DFT results

formula, space group, system, functional, remark, average volume per atom [Å3/atom], lab value
In2GaAlSb4, Cm, -, PET-OMAD-S (machine-learned potential), -, 31.7, -
YSiGe, I-4m2, superlattice with a 1 + 1 repeat, r2SCAN+SOC, -, 20.4, -
B2AsP, P-4m2, 2 + 2 superlattice, LDA, -, 12.4, -
zinc-blende boron arsenide, -, -, GFN1-xTB (tight binding), -, 13.0, volume = 13.63 Å³/atom (diffraction)
FePt4Pd3, I4/mmm, -, PBEsol, -, 14.5, -
zinc-blende mercuric selenide, -, -, CHGNet 0.3.0 (machine-learned potential), -, 30.9, volume = 28.15 Å³/atom (diffraction)
fluorite-type platinum dialuminide, -, -, r²SCAN, -, 17.2, volume = 17.20 Å³/atom (diffraction)
CaMnO2, Pmmn, superlattice with a 4 + 4 repeat, r²SCAN, not the ground state, 12.4, -
Ni2CuAuSn8, P4/mmm, superlattice with a 1 + 1 repeat, PBEsol, -, 21.5, -
NaLiB2C2, P-3m1, superlattice with a 1 + 1 repeat, r²SCAN, -, 8.5, -
In2Ga2PN2Sb, P-4, superlattice with a 2 + 2 repeat, MACE-MPA-0 (machine-learned potential), -, 19.7, -
V2InC, P6_3/mmc, -, PET-MAD-S 1.6 (machine-learned potential), -, 13.3, -
TaNbS4, R3m, superlattice with a 2 + 2 repeat, r2SCAN+D3(BJ), -, 19.2, -
LaPd2SbP, P4/nmm, -, PET-OMat-S (machine-learned potential), -, 20.7, -
SnPbBi2O4Cl2, Amm2, -, MACE-MPA-0 (machine-learned potential), -, 20.0, -
Cr6SnGe, P-3m1, superlattice with a 2 + 2 repeat, HSE06, -, 13.1, -
HfTiNi3CuGa2, P3m1, 2 + 2 superlattice, r²SCAN, -, 13.8, -
dichromium boride, I4/mcm, -, r²SCAN, -, 9.2, volume = 9.67 Å³/atom (diffraction)
Ni4BC, P-3m1, 2 + 2 superlattice, r²SCAN, -, 9.1, -
Na2SrSeS, P3m1, 1 + 1 superlattice, SOGGA, -, 25.5, -
Co2Ni3Pt3Al4, Pc, superlattice with a 2 + 2 repeat, PET-OMat-S (machine-learned potential), -, 13.1, -
NiIrGe2, Pmc2_1, superlattice with a 1 + 1 repeat, MACE-MPA-0 (machine-learned potential), -, 14.8, -
zinc-blende gallium antimonide, F-43m, -, PET-OMAD-S (machine-learned potential), -, 28.5, -
rutile WO2, P42/mnm, -, PBEsol, -, 11.0, WO2 (P21/c): volume = 11.09 Å³/atom (diffraction)
YLuLa6O2, Pmma, 2 + 2 superlattice, r²SCAN, -, 27.7, -
Ni2ZrTi, Pm, superlattice with a 3 + 3 repeat, PET-OMat-S (machine-learned potential), -, 15.3, -
MgIr2Sn2, Pmmn, -, MACE-MPA-0 (machine-learned potential), -, 19.1, -
Hf4ZnSn, P4/mmm, superlattice with a 1 + 1 repeat, HSEsol, -, 20.6, -
Mo6MgCd, Pm-3, superlattice with a 1 + 1 repeat, PET-OMat-S (machine-learned potential), -, 16.3, -
La2S3, P21/m, -, PBEsol, -, 26.0, La2S3 (Pnma): volume = 25.78 Å³/atom (diffraction)
InNbO4, P21212, -, SevenNet-0 (machine-learned potential), -, 12.7, InNbO4 (P2/c): volume = 11.96 Å³/atom (diffraction)
ZrMoSe4, Cm, -, r2SCAN+D3(BJ), -, 22.4, -